Formula, Space group, Case, Theory, Remark, Result, experiment
BaNi2As2, C2/m, -, GGA-PBE, -, DOS within ~0.2 eV of E_F 0.731 states/eV per atom, -
Fe3Pt, -, "slab model of the (111) surface, approximately 9 Å thick, with Mn on the outermost Fe sites", PW91, doubtful, near-E_F spin polarization -56.00 %, -
L12 Pt3Zn, Pm-3m, -, GGA-PBEsol, -, DOS within ~0.4 eV of E_F 0.753 states/eV per atom, -
ZrN, "P6_3/mmc, no. 194", "(10-10) surface, 11.1 Å thick layer", GGA-PBE, -, calculated band-gap energy 0.0 eV, "bulk ZrN (Fm-3m): band gap = 0 eV (a metal, no gap)"
CaCoNiP2, I-4m2, "(100) surface, 7.7 Å film", GGA-PBEsol, -, DOS within ~0.2 eV of E_F 0.573 states/eV per atom; highest spin magnetic moment among all atomic sites 0.004 Bohr magnetons, -
Pt4Al3Ge, R3, -, GGA-PBEsol, -, calculated band-gap energy 0.0 eV, -
fluorite SrF2, -, -, PET-MAD-S 1.6 (machine-learned potential), -, formation energy per atom -4.3 eV/atom, formation enthalpy = -1216.3 kJ/mol (298 K)
HfTiO4, "P2_1, no. 4", "(001) surface, 10.1 Å thick layer", MS2, -, calculated band-gap energy 2.9 eV, "HfTiO4 (orthorhombic, Pbcn): optical gap = 3.42 eV (nanostructure, nanocrystalline sputtered film, allowed indirect transition, optical transmission)"
MgTa2O6, P42/mnm, "(100) surface, 9.5 Å film", HSE06@PBE, -, calculated band-gap energy 5.2 eV, "MgTa2O6 (P42/mnm): optical gap = 4.28 eV (at an unstated temperature, from the absorption edge in transmission, on a single crystal)"
ZB GaAs, -, "(110) surface, 4.1 Å thick layer", HSE06@PBE, -, electron affinity (EA) 3.5 eV, "electron affinity = 4.07 eV (single crystal, (110) face, photoelectric threshold minus gap)"
γ-InSe, "R3m, no. 160", "two-dimensional crystal, layer number N = 1", LDA, -, ionization potential (IP) 6.2 eV, -
Cd2HfZrO6, "R3, no. 146", -, GGA-PBEsol, -, directionally averaged hole effective mass (harmonic mean) 2.191 mₑ; energy relative to the composition-weighted average of CdZrO3 and CdHfO3 in their R3c forms 0.434 meV/atom, -